Computed values

r2SCAN+SOC gives the neutral Ba_{i} defect in ordered Ba0.5Sr0.5Ga2O4 (P-31m) (supercell size: 42 atoms) a computed widest gap near the Fermi level of 3.221 eV and a computed gap between filled and empty levels of 0.000 eV. hybrid DFT (HSE06) gives the Hg_{Zn} defect in InZn2PN4 (Pmn2_1) (1 of 8 replaced) a computed widest gap near the Fermi level of 2.404 eV and a computed gap between filled and empty levels of 2.404 eV. hybrid DFT (HSE06) predicts that the neutral V_{O} defect (4-fold site) in HfLi2TeO6 (R3) (supercell size: 70 atoms) has a computed widest gap near the Fermi level of 3.787 eV and a computed gap between filled and empty levels of 3.787 eV. As measured, undoped HfLi2TeO6 (R3) has a band gap of 3.98 eV (powder). DFT (r2SCAN) gives the neutral V_{O} defect (site 1 of 5) in CrCa2PO7 (Cm) (supercell size: 33 atoms) a computed widest gap near the Fermi level of 1.035 eV and a computed gap between filled and empty levels of 0.000 eV. DFT (r2SCAN) predicts that ordered BaZr0.5Ti0.5N2 (P4mm) has a computed widest gap near the Fermi level of 1.123 eV and a computed gap between filled and empty levels of 1.123 eV. hybrid DFT (HSE06) predicts that the Se_{Bi} defect in cubic BiK3 (1 of 8 replaced) has a computed widest gap near the Fermi level of 0.455 eV and a computed gap between filled and empty levels of 0.000 eV. hybrid DFT (HSE06) gives the Pb_{Ge} defect in LT-PtTiGe (1 of 8 replaced) a computed widest gap near the Fermi level of 1.504 eV and a computed gap between filled and empty levels of 1.504 eV. N12 predicts that Ti2PbSrO6 (P-1) has a computed widest gap near the Fermi level of 2.542 eV and a computed gap between filled and empty levels of 2.542 eV. In experiments on Pb0.5Sr0.5TiO3 (alloy), the optical gap is 3.55 eV (film). hybrid DFT (HSE06) predicts that the neutral Cr_{i} defect in CrLi2Cl4 (C2/c) (supercell size: 28 atoms) (remark: not the ground state) has a computed widest gap near the Fermi level of 1.011 eV, a net spin moment of the cell of 22 μB and a largest spin moment on one atom of 3.955 μB. rVV10 predicts that the neutral V_{P} defect (site 4 of 4) in P (Amm2) (supercell size: 24 atoms) has a computed widest gap near the Fermi level of 0.473 eV and a computed gap between filled and empty levels of 0.021 eV. When undoped P (black phosphorus, Cmce) is measured, the band gap is 0.3 eV (direct). hybrid DFT (HSE06) predicts that the Bi_{Si} defect in CdCu2SiSe2Te2 (C2) (1 of 5 replaced) has a computed widest gap near the Fermi level of 0.790 eV and a largest spin moment on one atom of 0.146 μB. CAM-B3LYP predicts that Ga4As3Bi (C2) (remark: doubtful) has a computed widest gap near the Fermi level of 1.722 eV and a computed gap between filled and empty levels of 1.722 eV. RS-DDH gives the neutral Sn_{Hg} defect in HgSnSe2 (R3m) (supercell size: 28 atoms) a computed widest gap near the Fermi level of 0.895 eV and a computed gap between filled and empty levels of 0.895 eV. hybrid DFT (HSE06) gives the Be_{Zn} defect in Ga2ZnO4 spinel (1 of 4 replaced) a computed widest gap near the Fermi level of 4.678 eV and a computed gap between filled and empty levels of 4.678 eV. hybrid DFT (HSE06) predicts that the Co_{Fe} defect in FeSr2AsO6 (I4/m) (1 of 4 replaced) (remark: not the ground state; doubtful: the run may have ended in a false, metastable or unconverged electronic or spin state) has a computed widest gap near the Fermi level of 1.998 eV, a computed gap between filled and empty levels of 1.998 eV and a net spin moment of the cell of 15 μB. B3LYP predicts that the Cs_{K} defect in K3B6O10Cl (R3m) (1 of 9 replaced) (remark: doubtful: the cell isn't fully relaxed) has a computed widest gap near the Fermi level of 7.076 eV and a computed gap between filled and empty levels of 7.076 eV. DFT (PBEsol) gives the neutral V_{Ba} defect (site 2 of 2) in BiBaO3 (R3) (supercell size: 30 atoms) a computed widest gap near the Fermi level of 1.516 eV and a computed gap between filled and empty levels of 0.000 eV. PBE0 gives Zn2MgO3 (P-3m1) a computed widest gap near the Fermi level of 4.133 eV and a computed gap between filled and empty levels of 4.133 eV. Measurements on Zn2MgO3 (alloy, P63mc) find a band gap of 3.99 eV (film, optical transmission). DFT (LDA) predicts that the neutral V_{Al} defect (site 2 of 3) in Al6GaYN8 (P-42m) (supercell size: 32 atoms) (remark: doubtful: the moment doesn't fit the electron count, so bands are partly filled on this k-mesh) has a computed widest gap near the Fermi level of 2.433 eV and a computed gap between filled and empty levels of 0.000 eV. hybrid DFT (HSE06) predicts that the Cl_{Te} defect in stannite HgCu2SiTe4 (1 of 16 replaced) has a computed widest gap near the Fermi level of 0.461 eV, a computed gap between filled and empty levels of 0.461 eV, a net spin moment of the cell of 1 μB and a largest spin moment on one atom of 0.213 μB. DD-RSH-CAM gives the Si_{O} defect in VGdO4 (I4_1/amd) (doped with 12.5% silicon) (remark: doubtful) a computed widest gap near the Fermi level of 2.007 eV. hybrid DFT (HSE06) predicts that the neutral V_{O} defect (site 1 of 3) in IrSr3O6 (P2_1/c) (supercell size: 40 atoms) (remark: not the ground state) has a computed widest gap near the Fermi level of 0.502 eV, a computed gap between filled and empty levels of 0.502 eV, a net spin moment of the cell of 10 μB and a largest spin moment on one atom of 1.451 μB. hybrid DFT (HSE06) predicts that beta1-UK2F6 (remark: doubtful) has a computed widest gap near the Fermi level of 3.490 eV. hybrid DFT (HSE06) gives RbBrCl2 (R-3m) a computed widest gap near the Fermi level of 3.624 eV and a computed gap between filled and empty levels of 3.624 eV. r2SCAN+D3(BJ) predicts that the N_{O} defect (site 2 of 2) in LiC2HO2 (P-1) (1 of 16 replaced) (remark: doubtful: the cell isn't fully relaxed) has a computed widest gap near the Fermi level of 2.640 eV and a computed gap between filled and empty levels of 2.640 eV. DD-PBE0 predicts that the neutral Br_{Ca} defect in CaKBr3 (R-3) (supercell size: 30 atoms) has a computed widest gap near the Fermi level of 3.854 eV, a computed gap between filled and empty levels of 2.896 eV, a net spin moment of the cell of 3 μB and a largest spin moment on one atom of 1.136 μB. hybrid DFT (HSE06) predicts that Sc4C3 (I-43d) has a computed widest gap near the Fermi level of 1.048 eV and a computed gap between filled and empty levels of 1.048 eV. HISS predicts that the B_{Ga} defect (site 2 of 3) in Al3Ga3As2Sb4 (P3m1) (1 of 12 replaced) has a computed widest gap near the Fermi level of 0.520 eV and a computed gap between filled and empty levels of 0.520 eV. hybrid DFT (HSE06) predicts that the Ag_{Sr} defect in tetragonal perovskite HfSrO3 (1 of 6 replaced) (remark: doubtful: the moment doesn't fit the electron count, so bands are partly filled on this k-mesh) has a computed widest gap near the Fermi level of 4.744 eV, a computed gap between filled and empty levels of 0.000 eV, a net spin moment of the cell of 0.500 μB and a largest spin moment on one atom of 0.076 μB. Experiment gives undoped HfSrO3 (cubic perovskite, Pm-3m) a band gap of 6.1 eV. DFT (r2SCAN) gives ordered PbCdS1.5Te0.5 (Pm) a computed widest gap near the Fermi level of 1.341 eV and a computed gap between filled and empty levels of 1.341 eV. r2SCANh predicts that the Ba_{Sr} defect (site 1 of 2) in α-SrSiO3 (C2/c) (1 of 6 replaced) has a computed widest gap near the Fermi level of 6.097 eV and a computed gap between filled and empty levels of 6.097 eV. DFT (r2SCAN) predicts that the Er_{W} defect in monoclinic WMgO4 (1 of 4 replaced) has a computed widest gap near the Fermi level of 1.696 eV and a computed gap between filled and empty levels of 0.331 eV. Measurements on undoped WMgO4 (wolframite, P2/c) find a band gap of 4.06 eV (direct, optical absorption).